CsRbTiS3 (C2/m) was studied in HSE, where its calculated bandgap energy equals 2.54 eV.

Within HSE, MoSrLiF6 (P312) is found to have a calculated bandgap energy of 4.57 eV.

Rb3GeF7 (P4/mbm) was studied in HSE, where its calculated bandgap energy equals 7.00 eV.

Within r²SCAN, Rh3DySi2 (P6/mmm) (remark: 4f levels left out) is found to have a calculated bandgap energy of 0.00 eV.

Within GW (G0W0@r²SCAN), WO3 (Pm-3m) is found to have a calculated bandgap energy of 1.52 eV. Experiment gives WO3 (P21/c) a band gap of 2.7 eV.

NpAg2I8 (C2/m) was studied in HSE, where its calculated bandgap energy equals 1.77 eV.

ScLa3O6 (R-3) was studied in HSE, where its calculated bandgap energy equals 5.64 eV.

Within r²SCAN, Au4GaSn2Sb (P2/m) is found to have a calculated bandgap energy of 0.00 eV.

Within HSE, Zn2BO4H (P2_1) is found to have a calculated bandgap energy of 4.98 eV. Measurements on it find a band gap of 5.33 eV (powder, 295 K, diffuse reflectance).

InAu2Y5 (I4/mcm) was studied in r²SCAN, where its calculated bandgap energy equals 0.00 eV.

Within HSE, ZrSr2GeS5 (Cmc2_1) is found to have a calculated bandgap energy of 0.79 eV.

SrTl3Cs3Br8 (R-3m) was studied in HSE, where its calculated bandgap energy equals 4.40 eV.

CaMo(PO4)2 (C2/m) was studied in HSE, where its calculated bandgap energy equals 2.00 eV.

Within r²SCAN+rVV10, C10H16Li4N2O10 (P-1) is found to have a calculated bandgap energy of 4.85 eV.

Zn2Pd5Si (Pbam) was studied in HSE, where its calculated bandgap energy equals 0.00 eV.

Hf5Te4 (I4/m) was studied in HSE, where its calculated bandgap energy equals 0.00 eV.

Sn2PrBaS6 (Pmc2_1) was studied in HSE (remark: 4f levels left out), where its calculated bandgap energy equals 0.97 eV.

Al2TlCsCl8 (R-3) was studied in HSE, where its calculated bandgap energy equals 5.93 eV.

IrCaSr2O6 (Fm-3m) was studied in r²SCAN, where its calculated bandgap energy equals 0.34 eV.

Within r²SCAN+rVV10, Cs2RbGaSb2 (Ibam) is found to have a calculated bandgap energy of 0.92 eV.

ZnCdMg6O8 (P4/mmm) was studied in GW (G0W0@r²SCAN), where its calculated bandgap energy equals 3.70 eV.

Pd5CrP (P4/mmm) was studied in r²SCAN, where its calculated bandgap energy equals 0.00 eV.

Zn3PrAs3 (P6_3/mmc) was studied in HSE (remark: 4f levels left out), where its calculated bandgap energy equals 0.38 eV.

Within r²SCAN, CoFe15 (Pm-3m) is found to have a calculated bandgap energy of 0.00 eV.